{"compound": "ScPb2NbO6", "space_group": "Amm2", "system": "-4.5% biaxial (100) strain at constant perpendicular cell length", "method": "PBE", "average nearest-neighbour interatomic distance [Å]": 2.039, "min. Sc–1NN distance [Å]": 1.974, "largest Sc–ligand distance in the first coordination shell [Å]": 2.133}
{"compound": "Ge3Si7", "space_group": "Imm2", "method": "PBEsol", "calculated minimum direct energy gap [eV]": 0.327}
{"compound": "Ga4N3P", "space_group": "P-43m", "method": "PBEsol", "arithmetic mean of the Voigt and Reuss shear moduli [GPa]": 80.12, "modulus of elasticity (Hill average) [GPa]": 203.3, "C11 [GPa]": 215.9, "C12 [GPa]": 111.9, "C44 [GPa]": 107.0, "Poisson's ratio (Voigt–Reuss–Hill average)": 0.269}
{"compound": "TaNb2VO10", "space_group": "Amm2", "method": "r2SCAN", "volume per atom [Å3/atom]": 16.3}
{"compound": "W2Hf3C5", "space_group": "I-4m2", "method": "LDA", "remark": "doubtful: the average over energy may be far from the value at the Fermi level itself, and can even change the other way", "mean density of states in a window of roughly ±0.2 eV centred on EF [states/eV per atom]": 0.340}
{"compound": "CdHgZn2S4", "space_group": "P3m1", "method": "PBE", "remark": "doubtful: it includes the strain energy of another functional's geometry", "ΔEf [eV/atom]": -0.54}
{"compound": "AlBNP", "space_group": "P-6m2", "method": "LDA", "remark": "doubtful: the gap is so narrow that the bands may be crossed or inverted", "calculated bandgap energy [eV]": 0.06}
{"compound": "BaPO3", "space_group": "I4/mmm", "method": "PET-OMat-S (machine-learned potential)", "volume per atom [Å3/atom]": 14.1}
{"compound": "Ni6InAs", "space_group": "P4/mmm", "system": "-1.5% biaxial strain in the (001) plane", "method": "MACE-MPA-0 (machine-learned potential)", "strain energy [meV atom⁻¹]": 3.815, "direction-averaged in-plane stress σip (positive for tension) [GPa]": -3.377}
{"compound": "Mn4Ir7P6", "space_group": "I4/mmm", "method": "PBE", "volume per atom [Å3/atom]": 14.3}
{"compound": "NaGeI3", "space_group": "R3m", "method": "MS2", "remark": "doubtful: it includes the strain energy of another functional's geometry", "ΔEf [eV/atom]": -0.73}
{"compound": "YPtSn2", "space_group": "P4/mmm", "method": "MACE-MPA-0 (machine-learned potential)", "arithmetic mean of the Voigt and Reuss shear moduli [GPa]": 29.04, "modulus of elasticity (Hill average) [GPa]": 78.37, "C11 [GPa]": 111.3, "C12 [GPa]": 81.67, "C13 [GPa]": 70.74, "C33 [GPa]": 113.1}
{"compound": "La2ZnZrO6", "space_group": "R-3", "method": "r2SCAN0", "calculated bandgap energy [eV]": 6.85}
{"compound": "InAlO3", "space_group": "R32", "method": "MACE-MPA-0 (machine-learned potential)", "lowest Γ-point phonon frequency excluding acoustic modes (imaginary reported as negative) [1/cm]": 148.4}
{"compound": "AlB5P6", "space_group": "Amm2", "method": "PBE+D3(BJ)", "mass density [g/cc]": 2.261, "average nearest-neighbour interatomic distance [Å]": 1.883, "lattice parameter a [Å]": 6.830, "cell parameter along the b axis [Å]": 3.281, "c lattice constant [Å]": 17.50, "first-shell ⟨d⟩ at the P site [Å]": 1.880}
{"compound": "calcite CaCO3", "space_group": "R-3c", "system": "+0.8% biaxial strain in the (0001) plane", "method": "HSE06@PBE", "calculated bandgap energy [eV]": 7.22}
{"compound": "wurtzite aluminum antimonide", "system": "sheared by +3% between the [1-100] and [0001] axes", "method": "PBEsol", "lowest Γ-point phonon frequency excluding acoustic modes (imaginary reported as negative) [1/cm]": 43.85}
{"compound": "LuPb2TaO6", "space_group": "P4/mmm", "method": "r2SCAN", "volume per atom [Å3/atom]": 14.3}
{"compound": "Pb2CaTa3O9", "space_group": "P4/mmm", "method": "PW91", "mean density of states in a window of roughly ±0.4 eV centred on EF [states/eV per atom]": 0.356}
{"compound": "Ti3B2Si", "space_group": "P63/mmc", "system": "-1.6% (0001) biaxial strain", "method": "PBE", "mean density of states in a window of roughly ±0.4 eV centred on EF [states/eV per atom]": 0.558, "strain energy [meV atom⁻¹]": 5.980, "direction-averaged in-plane stress σip (positive for tension) [GPa]": -4.110}
{"compound": "zirconium dioxide", "space_group": "P42/nmc", "system": "+3.6% biaxial (001) strain at constant perpendicular cell length", "method": "PBEsol", "lowest Γ-point phonon frequency excluding acoustic modes (imaginary reported as negative) [1/cm]": -61.95}
{"compound": "CdAl", "space_group": "R-3m", "method": "PBE", "mean density of states in a window of roughly ±0.2 eV centred on EF [states/eV per atom]": 0.379, "average Fermi velocity [10⁵ m/s]": 12.82}
{"compound": "TlGaSSe", "space_group": "P4/mmm", "method": "r2SCAN", "mean density of states in a window of roughly ±0.2 eV centred on EF [states/eV per atom]": 0.418, "average Fermi velocity [10⁵ m/s]": 8.729}
{"compound": "MnTe", "space_group": "Fm-3m", "system": "spins alternating (111) planes", "method": "PBEsol", "maximum local spin moment [μB]": 4.044, "ΔE vs. FM start [meV per Mn atom]": -47.49, "measured": "MnTe (P63/mmc): ordered moment 4.62 μB (for Mn, at 2 K, by neutron diffraction, on a single crystal)"}
{"compound": "MgZnSi2N4", "space_group": "P21", "system": "+1.6% uniaxial strain along [100]", "method": "PBEsol", "strain energy [meV atom⁻¹]": 2.252, "uniaxial tensile stress (negative in compression) [GPa]": 4.434}
{"compound": "MgZn2O3", "space_group": "Pmm2", "method": "PBE", "ΔEf [eV/atom]": -1.81}
{"compound": "Si3GeN4SeO", "space_group": "P1", "system": "P1 order with 42% unlike pairs", "method": "PBEsol", "ΔEf [eV/atom]": -1.05}
{"compound": "ordered ZrS0.5Se1.5", "space_group": "P-3m1", "system": "P-3m1 ordered phase, 25% dissimilar pairs", "method": "PET-OMat-S (machine-learned potential)", "remark": "doubtful: it includes the strain energy of another functional's geometry", "energy relative to the P3m1 ordering [meV atom⁻¹]": -0.071}
{"compound": "berlinite aluminium phosphate", "method": "PBE", "lattice parameter a [Å]": 5.061, "c lattice constant [Å]": 11.17, "mass density [g/cc]": 2.452, "average nearest-neighbour interatomic distance [Å]": 1.574, "min. P–1NN distance [Å]": 1.538, "largest P–ligand distance in the first coordination shell [Å]": 1.540, "measured": "a = 4.94, c = 10.95 Å (α), density 2.62 g/cm³ (berlinite, calculated from X-ray cell)"}
{"compound": "Ti2Si3C5", "space_group": "R3m", "system": "+1.2% biaxial strain in the (0001) plane", "method": "PBEsol", "remark": "doubtful", "directionally averaged hole effective mass (harmonic mean) [m_e]": 1.822}
{"compound": "ordered In0.5Ga0.5P", "space_group": "P3m1", "method": "MACE-MPA-0 (machine-learned potential)", "bulk elastic modulus [GPa]": 68}
{"compound": "cobalt bromide", "system": "sheet, isotropic in-plane strain of +3%", "method": "PBEsol", "magnetization M [μB per atom]": 1.00}